Calculated properties

[r²SCAN] NbMoS₃ (P2₁/m): density of states N(E) averaged over approximately E_F ± 0.4 eV = 0.352 states/eV per atom
[LDA] β-platinum(II) iodide (001) surface, film thickness 6.7 Å: ionisation energy = 5.48 eV
[MACE-MPA-0 (machine-learned potential)] Si₄C₂SnGe (I4̄): E_form = 0.28 eV/atom
[GGA-PBEsol] L12 Ni3Mn (Pm-3m), (111) surface, 6.1 Å film: magnetization M = 1.33 μB/atom
[GGA-PBE] Y₂In (101̄0) surface (P6₃/mmc), film thickness 13.8 Å: computed E_g = 0.00 eV
[GGA-PBEsol] PtNiGe (100) surface (Pmmn), film thickness 7.0 Å: mean nearest-neighbor separation = 2.359 Å, height difference between the highest and lowest nuclei in the film = 6.128 Å, shortest interatomic distance = 2.296 Å
[GGA-PBE] MnP-type platinum monogermanide: E_form = -0.48 eV/atom [observed: formation enthalpy = -90.79 kJ/mol (direct synthesis calorimetry)]
[GGA-PBEsol] NbCo₂ (Fd3̄m), point defect Au_Co, 1 of 16 replaced: density of states N(E) averaged over approximately E_F ± 0.4 eV = 1.493 states/eV per atom